DFT results

PBEsol run on Ru3GaC (space group Pm-3m) finished: V/N = 12.6 Å^3/atom
PBE+U run on CsCoZrF7 (space group Cmcm) finished: V/N = 15.7 Å^3/atom
PBEsol run on Ba2ZrO2Se2 (space group I4/mmm) finished: Θ_D (elastic) = 314.1 K
r2SCAN run on Li2ZnGeTe4 (space group I-42m) finished: formation energy from the elements = -0.60 eV atom⁻¹
HSE06 run on LaSnSbO6 (space group P-31m) finished: calculated band gap = 3.72 eV
HSE06 run on AgAuNiSn (space group P3m1) finished: electronic density of states near the Fermi level (within about 0.2 eV) = 0.242 states/eV per atom, average electron speed at the Fermi level = 5.837 10⁵ m/s
r2SCAN run on BaLaTi2O6 (space group P4/mmm), at 10 GPa finished: lattice parameter along the a axis = 3.910 Å, lattice parameter c = 7.786 Å, density = 6.527 g/cm^3, average nearest-neighbor distance ⟨d_NN⟩ = 2.102 Å, shortest bond length from Ti to its first coordination sphere = 1.931 Å, maximum distance from Ti to its first-shell neighbors = 1.962 Å
PET-MAD-S 1.6+D3(BJ) (machine-learned potential) run on C4OS5 (space group Pc), at 8 GPa finished: V/N = 13.9 Å^3/atom; vs experiment: C4OS5 (Pc) at ambient pressure: volume 18.66 Å³/atom (294 K, diffraction)